Computed values

The (10-1) surface of Fe3Al8 (space group C2/c) was studied in DFT-r2SCAN, where its work function equals 3.46 eV.
TiO₂ (space group C2/m) (start: r²SCAN) was studied in G₀W₀@r2SCAN, where its least direct gap by G0W0 from r2SCAN equals 4.02 eV and its excess of the least direct gap over the band gap by G0W0 from r2SCAN equals 0.05 eV. Experiment gives TiO2 (anatase, I41/amd) a smallest direct gap of 3.98 eV (experiment quoted from earlier work).
Al₄Zr₁₂N₉ (space group P-62m) was studied in DFT-r2SCAN, where its density equals 6.24 g/cm³, its energy above competing phases equals 155 meV/atom, its cohesive energy equals 6.44 eV/atom and its states at Fermi level equals 0.39 per eV per atom.
Within r2SCAN+rVV10, defect chalcopyrite CdIn₂Se₄ is found to have a magnetic moment of 0.00 μB per atom.
Within DFT-r2SCAN, Li₃SrSiO₃N (space group P-1) is found to have a magnetic moment of 0.00 μB per atom.
Within DFT-r2SCAN, the (01-15) surface of LaGe3 (space group R-3m) is found to have a surface energy of 0.59 J/m².
RaGeO₃ (space group R-3m) was studied in DFT-r2SCAN, where its volume equals 13.7 Å³ per atom.
CaZnC₄ (space group P6/mmm) was studied in r2SCAN+rVV10, where its magnetic moment equals 0.00 μB per atom.
a (001)-oriented NbWB surface (space group Cmcm) was studied in DFT-r2SCAN, where its surface energy equals 3.83 J/m².
Within DFT-r2SCAN, Ag₈BeV₇F₄₈ (space group C2/m) (remark: the magnetic order is undecided) is found to have a largest atomic moment of 0.33 μB, a magnetisation of 0.04 T, a size of the spin polarisation at Fermi level of 100 % and a lead of parallel spins over the best other order of 1 meV per magnetic atom.
Within DFT-r2SCAN, CeMgZr₃N₆ (space group P2₁/m) is found to have a volume of 12.6 Å³ per atom.
A (110)-oriented surface of Y₂O₂(CO₃) (space group Cmcm) was studied in r2SCAN+rVV10, where its semilocal ionisation energy equals 6.84 eV and its semilocal electron affinity equals 2.06 eV.
Within DFT-r2SCAN, a (121)-oriented YRhGeO₅ surface (space group Pbam) is found to have a surface energy of 1.58 J/m².
Within DFT-r2SCAN, the (110) surface of TaZn2Ga (space group P4/mmm) is found to have a work function of 4.17 eV.
Within DFT-r2SCAN, a (0001)-oriented Mn₂Os₃Si surface (space group P-62m) is found to have a surface energy of 1.99 J/m².
LaOI (space group P4/nmm) was studied in an estimate of Ce³⁺'s light (r2SCAN+U ΔSCF and a learned potential's force constants), where its estimated Stokes shift of Ce³⁺ equals 0.18 eV and its estimated width of each of Ce³⁺'s two emission bands at 300 K equals 176 meV.
Rh₂Ir₂Cu (space group R-3m) was studied in DFT-r2SCAN, where its formation energy equals 0.03 eV per atom.
ScPd₄P₂ (space group P4₂/mnm) was studied in DFT-r2SCAN, where its volume equals 15.5 Å³ per atom.
Within DFT-PBEsol, a (112)-oriented Cu₃Ta₂O₈ surface (space group P-1) is found to have a surface energy of 0.72 J/m².
Ra₂Fe₂GeO₇ (space group P2₁) was studied in r2SCAN+U, where its density equals 6.04 g/cm³ and its energy above competing phases equals 9 meV/atom.
Ti₂Ge₃As (space group Cmcm) was studied in DFT-r2SCAN, where its formation energy equals -0.50 eV per atom.
a (010)-oriented K₂Bi₂Ti₃O₁₀ surface (space group Aea2) (against: CdTe) was studied in band alignment (HSE06, as a correction to r2SCAN+rVV10), where its barrier for electrons from CdTe by HSE06 at the most stable face equals 3.76 eV, its barrier for holes from CdTe by HSE06 at the most stable face equals -1.21 eV and its limiting barrier from CdTe by HSE06 equals -1.21 eV.
Ba₃PO₄N (space group P2₁/c) was studied in DFT-r2SCAN, where its shear modulus equals 31 GPa and its Young's modulus equals 81 GPa.
Within DFT-r2SCAN, La₂Ir₂In (space group P4/mbm) is found to have a bulk modulus of 88 GPa.